Relaxed structures from a DFT study of Hf on Nb's site in Nb2O5 (C2/c)

They can include metastable forms and reference structures, such as a clean host or a free molecule. Learned potentials proposed many of the starting structures, and made any amorphous part.

A periodic cell (HfNb19O50, charge +1), relaxed in r2SCAN with forces of up to 0.26 eV/Å left:
70
Lattice="6.3972 -7.3394 0.0298 -7.8231 -2.4465 5.3619 -4.9713 -7.3394 -5.4214" pbc="T T T"
Nb -3.524 -11.042 -4.103
Nb -0.696 -13.599 -4.045
O -5.374 -6.989 -4.01
Hf -3.543 -6.194 -3.929
O -1.767 -10.123 -3.379
O -1.746 -15.001 -3.324
O -4.27 -9.53 -2.911
O 2.1 -11.919 -2.822
O -0.668 -12.434 -2.613
O -7.095 -10.036 -2.541
O -0.722 -7.584 -2.517
O -3.252 -11.925 -2.08
O 3.176 -9.402 -1.979
O -3.264 -6.987 -1.998
O -6.05 -12.588 -1.493
Nb -4.274 -13.361 -1.374
Nb -1.383 -10.978 -1.401
Nb -4.279 -8.559 -1.366
Nb -7.834 -8.538 -1.352
Nb 2.149 -10.941 -1.306
O 0.355 -10.203 -1.29
O -6.067 -7.791 -1.347
Nb 2.159 -6.063 -1.332
Nb -1.409 -6.046 -1.333
O 0.379 -5.327 -1.314
O -8.839 -11.969 -0.703
O -2.464 -9.459 -0.733
O 4.01 -6.92 -0.662
O -2.45 -4.517 -0.678
O -2.685 -14.466 -0.618
O -5.676 -14.823 -0.167
O -4.986 -10.079 -0.195
O -4.977 -5.155 -0.183
O 1.388 -2.707 -0.197
O 1.485 -7.547 -0.103
O -7.058 -14.445 -0.007
O -1.474 -12.041 0.09
O -7.773 -9.544 0.153
O -1.412 -7.077 0.16
O -1.411 -2.142 0.166
O -10.3 -10.141 0.559
O 2.642 -5.125 0.625
O -4.003 -12.633 0.672
O -3.951 -7.709 0.661
O -3.93 -2.78 0.711
O -6.781 -11.782 1.333
Nb -5.008 -11.066 1.344
Nb -8.572 -11.026 1.324
O -0.361 -9.369 1.299
Nb -2.16 -8.637 1.295
O -6.78 -6.904 1.282
Nb -8.566 -6.155 1.315
Nb -5.003 -6.181 1.315
O -0.333 -4.439 1.315
Nb -2.099 -3.653 1.325
Nb 1.386 -8.613 1.386
O -3.176 -10.162 1.993
O -9.567 -7.683 2.003
O -3.108 -5.253 1.987
O -5.69 -9.517 2.513
O -5.649 -4.659 2.506
O 0.663 -7.126 2.59
O -2.115 -7.628 2.804
O -8.519 -5.151 2.832
O -4.638 -2.115 3.345
O -4.611 -6.992 3.353
Nb -2.83 -6.009 3.873
Nb -2.839 -10.943 4.01
O -1.051 -10.223 4.004
Nb -5.683 -3.63 4.025

A periodic cell (HfNb47O120, charge +1), relaxed in r2SCAN with forces of up to 0.11 eV/Å left:
168
Lattice="-12.7944 0 -0.0595 -3.5454 7.3394 -10.813 -3.5454 -7.3394 -10.813" pbc="T T T"
O -17.404 -0.349 -21.06
O -7.495 0.349 -20.225
O -10.25 -0.365 -19.596
O -12.779 0.281 -19.148
O -15.66 -0.265 -18.795
O -11.76 -2.086 -18.27
O -18.179 0.366 -18.275
Nb -9.949 -1.204 -17.565
Nb -6.391 -1.21 -17.566
Nb -16.322 1.305 -17.63
Nb -12.753 1.274 -17.618
O -14.547 2.01 -17.617
O -8.173 -0.469 -17.549
O -17.372 -2.084 -16.97
O -17.364 2.816 -16.96
O -10.979 0.346 -16.94
O -13.508 -0.275 -16.481
O -7.1 -2.738 -16.403
O -7.096 2.179 -16.404
O -16.324 0.299 -16.094
O -9.932 2.696 -16.089
O -9.936 -2.178 -16.027
O -12.463 -2.801 -15.572
O -12.459 2.079 -15.573
O -6.064 -0.364 -15.531
O -15.268 -1.986 -14.96
Nb -17.029 -1.209 -14.961
O -8.887 -4.457 -14.883
Nb -10.679 -3.72 -14.891
Nb -7.113 -3.744 -14.881
Nb -13.487 -1.247 -14.947
O -8.873 0.453 -14.879
Nb -10.656 1.188 -14.903
Nb -7.09 1.185 -14.883
O -15.273 2.896 -14.922
Nb -17.052 3.631 -14.914
Nb -13.488 3.628 -14.917
O -5.247 -2.813 -14.214
O -11.685 -0.37 -14.244
O -5.284 2.088 -14.207
O -11.677 4.523 -14.25
O -14.204 0.273 -13.763
O -14.2 5.148 -13.753
O -14.237 -4.651 -13.701
O -7.777 -2.182 -13.709
O -7.803 2.723 -13.713
O -17.036 -5.166 -13.452
O -10.669 -2.733 -13.357
O -17.042 -0.261 -13.408
O -10.644 2.166 -13.367
O -17.044 4.615 -13.377
O -13.206 -2.099 -12.896
O -13.169 2.793 -12.873
O -6.743 -4.532 -12.845
O -6.766 0.348 -12.831
O -6.781 5.267 -12.823
Nb -4.946 -3.547 -12.333
O -15.997 -2.793 -12.334
Nb -11.381 -6.101 -12.205
Nb -7.805 -6.059 -12.174
O -9.6 -5.338 -12.186
Nb -14.211 -3.574 -12.229
Nb -11.361 -1.165 -12.222
Nb -7.8 -1.178 -12.182
O -9.582 -0.449 -12.196
Nb -14.196 1.259 -12.225
Nb -4.973 1.278 -12.169
O -15.979 1.991 -12.223
Nb -11.37 3.704 -12.198
Nb -7.802 3.716 -12.183
O -9.585 4.438 -12.186
Nb -14.204 6.145 -12.213
Nb -4.97 6.157 -12.167
O -12.392 0.352 -11.558
O -12.393 5.238 -11.558
O -12.604 -4.659 -11.488
O -5.992 -2.164 -11.49
O -5.999 2.81 -11.511
O -14.906 -0.287 -11.057
O -14.927 4.603 -11.056
O -15.616 -5.028 -11.014
O -8.54 -2.707 -11.029
O -8.518 2.167 -11.021
O -8.473 7.11 -10.978
O -4.217 -4.676 -10.789
O -11.331 -7.066 -10.673
O -11.412 -2.215 -10.723
O -11.362 2.713 -10.668
O -4.964 0.265 -10.65
O -4.985 5.174 -10.632
O -7.319 -5.137 -10.214
O -13.928 -2.846 -10.183
O -7.478 -0.365 -10.155
O -13.887 2.076 -10.178
O -7.503 4.535 -10.131
Nb -5.672 -6.266 -9.47
O -10.291 -4.437 -9.529
Nb -12.088 -3.717 -9.508
Nb -8.501 -3.704 -9.504
O -3.899 -1.99 -9.466
Nb -14.912 -1.264 -9.517
Nb -5.677 -1.244 -9.455
O -10.296 0.444 -9.507
Nb -12.081 1.178 -9.503
Nb -8.513 1.176 -9.493
O -3.913 2.898 -9.468
Nb -14.918 3.61 -9.527
Nb -5.697 3.629 -9.465
O -10.328 5.357 -9.528
Nb -12.142 6.088 -9.519
Nb -8.56 6.051 -9.478
Hf -14.924 -6.197 -9.382
O -13.101 -0.371 -8.861
O -13.121 4.53 -8.858
O -13.11 -5.243 -8.828
O -6.71 -2.781 -8.819
O -6.713 2.083 -8.819
O -2.871 -4.579 -8.261
O -9.224 -2.176 -8.346
O -2.84 0.281 -8.309
O -9.238 2.713 -8.329
O -2.84 5.159 -8.294
O -5.652 -5.121 -8.021
O -12.073 -2.726 -7.984
O -12.079 2.163 -7.972
O -5.659 -0.269 -7.923
O -5.688 4.607 -7.923
O -8.196 -4.538 -7.478
O -14.59 -2.073 -7.477
O -8.195 0.352 -7.451
O -14.604 2.803 -7.481
Nb -6.374 -3.642 -6.807
Nb -12.79 -1.183 -6.81
Nb -9.214 -1.196 -6.802
O -11 -0.467 -6.815
Nb -6.407 1.268 -6.768
Nb -2.839 1.264 -6.772
O -4.619 1.996 -6.767
Nb -12.803 3.709 -6.813
Nb -9.239 3.701 -6.797
O -11.017 4.438 -6.82
Nb -2.833 -3.6 -6.746
O -4.617 -2.868 -6.742
O -13.82 0.36 -6.169
O -7.418 -2.103 -6.126
O -7.43 2.809 -6.12
O -9.945 -2.732 -5.642
O -3.545 -0.275 -5.597
O -9.955 2.181 -5.617
O -12.79 -2.169 -5.275
O -12.789 2.716 -5.29
O -6.397 0.277 -5.238
O -8.919 -0.36 -4.761
O -2.516 -2.799 -4.693
O -2.524 2.082 -4.728
O -5.331 -1.985 -4.055
Nb -7.118 -1.277 -4.088
Nb -3.544 -1.26 -4.061
O -11.725 0.426 -4.125
Nb -13.506 1.152 -4.143
Nb -9.949 1.168 -4.095
O -1.742 -0.367 -3.392
O -8.159 2.091 -3.417
O -4.256 0.287 -2.887
O -7.124 -0.277 -2.547
O -9.636 0.34 -2.076
O -12.437 -0.456 -1.415
O -2.408 0.411 -0.694

A periodic cell (HfNb19O50, charge +1), relaxed in HSE06 with forces of up to 0.25 eV/Å left:
70
Lattice="6.3972 -7.3394 0.0298 -7.8231 -2.4465 5.3619 -4.9713 -7.3394 -5.4214" pbc="T T T"
Nb -3.503 -11.031 -4.079
Nb -0.726 -13.597 -4.037
O -5.421 -6.935 -3.995
Hf -3.555 -6.203 -3.917
O -1.747 -10.106 -3.38
O -1.749 -14.992 -3.315
O -4.233 -9.537 -2.843
O 2.118 -11.936 -2.743
O -0.718 -12.437 -2.643
O -7.131 -10.021 -2.615
O -0.762 -7.567 -2.595
O -3.268 -11.938 -2.081
O 3.173 -9.433 -1.985
O -3.278 -7.018 -2.008
O -6.038 -12.637 -1.515
Nb -4.254 -13.36 -1.377
Nb -1.389 -10.986 -1.405
Nb -7.854 -8.547 -1.376
Nb -1.411 -6.053 -1.352
Nb 2.168 -10.951 -1.282
O 0.358 -10.303 -1.287
Nb -4.265 -8.572 -1.345
O -6.072 -7.907 -1.339
Nb 2.184 -6.066 -1.311
O 0.384 -5.428 -1.318
O -8.801 -12.002 -0.715
O -2.458 -9.483 -0.722
O -2.437 -4.544 -0.674
O -2.661 -14.458 -0.629
O 4.006 -6.956 -0.643
O -5.678 -14.799 -0.147
O -7.068 -14.467 -0.064
O -4.951 -10.064 -0.125
O -4.935 -5.145 -0.103
O 1.448 -2.703 -0.132
O -1.501 -12.038 0.04
O 1.51 -7.547 -0.05
O -7.828 -9.557 0.079
O -1.448 -7.086 0.084
O -1.444 -2.16 0.097
O -10.299 -10.153 0.548
O 2.602 -5.132 0.638
O -4.011 -12.604 0.658
O -3.958 -7.685 0.66
O -3.933 -2.754 0.7
O -6.769 -11.672 1.342
Nb -8.582 -11.022 1.306
O -0.36 -9.264 1.302
Nb -2.176 -8.624 1.28
O -6.783 -6.804 1.291
Nb -5.001 -6.177 1.337
Nb -8.587 -6.144 1.293
O -0.329 -4.32 1.309
Nb -2.11 -3.645 1.308
Nb -4.989 -11.056 1.361
Nb 1.395 -8.604 1.393
O -3.166 -10.126 2.005
O -9.567 -7.65 1.999
O -3.095 -5.228 2.006
O -5.645 -9.526 2.586
O 0.703 -7.118 2.632
O -5.618 -4.682 2.575
O -2.129 -7.598 2.725
O -8.565 -5.13 2.756
O -4.658 -2.14 3.345
O -4.593 -7.02 3.363
Nb -2.806 -5.988 3.84
Nb -2.858 -10.95 4
O -1.053 -10.329 4.015
Nb -5.678 -3.638 4.039

A periodic cell (HfNb19O50, charge +1), relaxed in DD-RSH-CAM with forces of up to 0.12 eV/Å left:
70
Lattice="6.3972 -7.3394 0.0298 -7.8231 -2.4465 5.3619 -4.9713 -7.3394 -5.4214" pbc="T T T"
Nb -3.495 -11.022 -4.071
Nb -0.741 -13.597 -4.036
O -5.438 -6.897 -3.991
Hf -3.56 -6.197 -3.912
O -1.744 -10.097 -3.375
O -1.748 -14.989 -3.307
O -4.218 -9.545 -2.823
O -0.741 -12.433 -2.658
O 2.128 -11.943 -2.72
O -7.146 -10.015 -2.635
O -0.783 -7.558 -2.619
O -3.272 -11.945 -2.09
O 3.17 -9.444 -1.99
O -3.284 -7.03 -2.013
O -6.03 -12.665 -1.523
Nb -4.248 -13.364 -1.379
Nb -1.39 -10.991 -1.41
Nb -7.86 -8.559 -1.383
Nb -1.412 -6.058 -1.362
Nb 2.174 -10.958 -1.273
O 0.359 -10.344 -1.284
Nb -4.261 -8.579 -1.336
O -6.075 -7.95 -1.339
Nb 2.192 -6.071 -1.3
O 0.383 -5.468 -1.32
O -8.786 -12.015 -0.711
O -2.456 -9.491 -0.717
O -2.436 -4.552 -0.671
O -2.653 -14.456 -0.629
O 4.007 -6.965 -0.633
O -5.685 -14.791 -0.136
O -7.057 -14.465 -0.086
O -4.934 -10.056 -0.102
O -4.917 -5.136 -0.076
O 1.473 -2.7 -0.115
O -1.517 -12.042 0.02
O 1.524 -7.542 -0.029
O -7.849 -9.566 0.06
O -1.466 -7.093 0.059
O -1.46 -2.165 0.075
O -10.298 -10.154 0.54
O -4.013 -12.596 0.648
O 2.595 -5.13 0.637
O -3.96 -7.675 0.657
O -3.936 -2.745 0.694
O -6.766 -11.629 1.346
Nb -8.585 -11.017 1.295
O -0.364 -9.225 1.299
Nb -2.186 -8.614 1.275
O -6.783 -6.765 1.29
Nb -4.999 -6.171 1.35
Nb -8.594 -6.137 1.284
O -0.328 -4.275 1.306
Nb -2.113 -3.636 1.298
Nb -4.986 -11.05 1.37
Nb 1.394 -8.601 1.397
O -3.164 -10.113 2.013
O -9.567 -7.637 1.996
O -3.083 -5.217 2.019
O -5.624 -9.533 2.611
O 0.72 -7.127 2.647
O -5.597 -4.692 2.596
O -2.139 -7.588 2.704
O -8.585 -5.122 2.733
O -4.662 -2.151 3.341
O -4.59 -7.03 3.366
Nb -2.798 -5.991 3.834
Nb -2.865 -10.957 3.989
O -1.053 -10.372 4.014
Nb -5.674 -3.648 4.047
